{"compound": "Li9Mn4O16Ti3", "space_group": "#1", "method": "r2SCAN", "formation energy [eV per atom]": -2.51}
{"compound": "Cs2MgSn", "space_group": "#63", "method": "r2SCAN", "computed band gap [eV]": 0.54}
{"compound": "LaPtSb", "space_group": "P63mc", "method": "r2SCAN", "density [g/cm³]": 9.87, "energy above competing phases [meV/atom]": -98, "states at Fermi level [per eV per atom]": 0.21}
{"compound": "LaO3Y", "space_group": "#156", "method": "r2SCAN", "formation energy [eV per atom]": -3.72}
{"compound": "Ti3Cu2As4", "space_group": "R-3m", "method": "r2SCAN", "remark": "the magnetic order is undecided", "largest atomic moment [μB]": 0.22, "magnetisation [T]": 0.03, "size of the spin polarisation at Fermi level [%]": 37, "lead of parallel spins over the best other order [meV per magnetic atom]": -0.9}
{"compound": "Br2I3Mn2Rb", "space_group": "#5", "method": "r2SCAN", "computed band gap [eV]": 3.28}
{"compound": "Ag3CuS2", "space_group": "#88", "method": "r2SCAN", "volume [Å³ per atom]": 19.2, "experiment": "Ag3CuS2 (I41/amd): volume 18.41 Å³/atom (diffraction)"}
{"compound": "Li2Sr3FeN3", "space_group": "Pmmm", "method": "r2SCAN", "largest atomic moment [μB]": 2.39, "magnetisation [T]": 0.00, "lead of parallel spins over the best other order [meV per magnetic atom]": -161}
{"compound": "BaBrI", "space_group": "#189", "method": "HSE06", "computed band gap [eV]": 4.35, "experiment": "BaBrI (Pnma): band gap 5.58 eV (measured exciton peak)"}
{"compound": "Fe6MnN2Ni", "space_group": "#225", "method": "r2SCAN", "net magnetic moment [μB per atom]": 2.00}
{"compound": "As2MgMn2", "space_group": "#164", "method": "HSE06", "computed least direct gap [eV]": 1.83}
{"compound": "Se3Y2", "space_group": "#164", "method": "r2SCAN+rVV10", "net magnetic moment [μB per atom]": 0.00}
{"compound": "Ag3CsS2", "space_group": "#12", "method": "HSE06", "computed least direct gap [eV]": 1.32}
{"compound": "Cs2ReBr6", "space_group": "Fm-3m", "method": "PBE", "volume [Å³ per atom]": 37.9}
{"compound": "AsClHg3Se4", "space_group": "#186", "method": "r2SCAN+rVV10", "net magnetic moment [μB per atom]": 0.00}
{"compound": "OsW", "space_group": "#51", "method": "PBE", "net magnetic moment [μB per atom]": 0.00}
{"compound": "Ir2KO6", "space_group": "#162", "method": "r2SCAN", "net magnetic moment [μB per atom]": 0.00}
{"compound": "AuLaSn", "space_group": "#187", "system": "without spin polarization", "method": "r2SCAN", "shear modulus [GPa]": 24, "Young's modulus [GPa]": 63}
{"compound": "CeTe", "space_group": "#221", "method": "PBE", "density [g/cm³]": 7.60, "energy above competing phases [meV/atom]": 136, "cohesive energy [eV/atom]": 4.64, "states at Fermi level [per eV per atom]": 4.44}
{"compound": "Ba3GeSi2O9", "space_group": "P1", "method": "r2SCAN", "formation energy [eV per atom]": -2.96}
{"compound": "F3Sc", "space_group": "#164", "method": "r2SCAN", "net magnetic moment [μB per atom]": 0.00}
{"compound": "ilmenite-type MnNiO3", "method": "r2SCAN+rVV10", "formation energy [eV per atom]": -1.80}
{"compound": "CrCuF6Rb", "space_group": "#5", "method": "r2SCAN+U", "formation energy [eV per atom]": -2.69}
{"compound": "FeGa2NiZr2", "space_group": "#31", "method": "PBE", "volume [Å³ per atom]": 15.9}